Compound	Space group	Case	measured	Theory	Remark	Computed bandgap [eV]
TiSiO4	Pmmm	-	-	PBE0	-	3.61
Sn1 Ti1	P6<sub>3</sub>/mmc	-	-	r2SCAN	-	0.00
alpha-magnesium pyrovanadate	P2<sub>1</sub>/c	-	-	HSE06	-	4.91
Ag1 Cs2 F6 Rh1	Fm-3m	-	-	WC	-	1.24
Cd6 S2 Se3 Te1	Pm	-	-	HSE06@PBE	-	1.08
C4 O2 Se4	P2<sub>1</sub>/c	+1.5% biaxial strain in the (010) plane, other dimensions held	-	PBEsol+D3(BJ)	-	2.80
Nb1 Se7 Te1 W3	P3m1	-	-	PBEsol	-	0.00
Al2 Ga1 P3	P3m1	-	-	HSE06@PBE	-	2.25
La4ScGa3O12	P-1	-	-	B1WC	-	5.82
Au1 Bi1 Cs2	Cmcm	-	-	DD-RSH-CAM	-	1.42
C2H6Cd	P21/c	-	-	ωB97X	-	9.34
Fe3IrN	Pm-3m	-	-	HSE12	-	0.00
C<sub>4</sub>H<sub>12</sub>F<sub>2</sub>CuN<sub>20</sub>	P4nc	-	-	r²SCAN-L	-	1.25
C2 Si1 Zr1	P6<sub>3</sub>mc	-	-	B3LYP	-	2.01
Ba5 O14 V5	P-3m1	+1.5% biaxial strain in the (0001) plane, other dimensions held	-	PBEsol	-	0.00
Cu8 Hg1	I4/mmm	-	-	LDA	-	0.00
Co3Al2Se6	R3	-	-	HSE06	-	1.82
Ba2 Mn1 O8 P2	C2/m	-	-	HSE06	-	3.55
ordered Mg<sub>0.5</sub>Zn<sub>0.5</sub>O	R3m	-	Mg0.5Zn0.5O (alloy, P63mc): band gap = 4.5 eV (film)	LDA	-	1.51
ordered Cs<sub>0.5</sub>K<sub>0.5</sub>NbO<sub>3</sub>	Amm2	-	-	rSCAN	-	3.42
Co1 Cr1 Mn2	Fm-3m	+1.6% biaxial strain in the (110) plane	-	LDA	doubtful	0.00
Ag1 Cu1 In1	P-6m2	at 9 GPa	-	LAK	-	0.00
RbCoGaF6	P312	-	-	r2SCAN	-	0.00
monoclinic ZrO2	P21/c	+1.5% shear strain between [010] and [100]	unstrained ZrO2 (P21/c): band gap = 5.5 eV	HSE06	-	5.30
Hf1 Nb3 Si2 Sn2	P-6m2	-	-	PBEsol	-	0.00
Pb	I4/mmm	-	Pb (phase not stated): band gap = 0 eV (a metal, no gap)	optB88-vdW	-	0.00
Nb4GaC3	P63/mmc	+1.6% biaxial strain in the (0001) plane	-	r2SCAN	-	0.00
tilasite (CaMgAsO<sub>4</sub>F)	-	-	-	HSE06	-	6.23
Co2Au2CuSb	P-6m2	-	-	LDA	-	0.00
Ag2 Ge1 Mg1 S4	I-42m	-	-	TASK	-	2.13
Cr5 Rb1 S8	C2/m	+1% biaxial strain in the (001) plane	-	GW (G0W0@r²SCAN)	-	1.78
Al4 Cu2 Fe1	R-3m	R-3m order with 50% unlike pairs	-	rMS-RPBEl	-	0.00